Crystal  Method  Computed band gap [eV]  expt.
Cr3Si-type V3Ge  DFT-LDA  0.00  band gap 0 eV (a metal, no gap)